Computed values

formula	space group	functional	average volume per atom [Å^3/atom]	measured
PbSrZr₂O₆	P4/mmm	r²SCAN	14.3	-
NiFe	Imma	GGA-PBEsol	10.8	NiFe (P4/mmm): volume 11.49 Å³/atom (diffraction)